DFT results

In the lab, DyCrO4 (I41/amd) shows a volume of 13.34 Å³/atom (diffraction). At the PBE level, DyCrO4 (I41/amd) shows an atomic volume of 13.4 Å3/atom.
According to r²SCAN, Li13Ni2N4 (P3m1) has an atomic volume of 13.2 Å3/atom.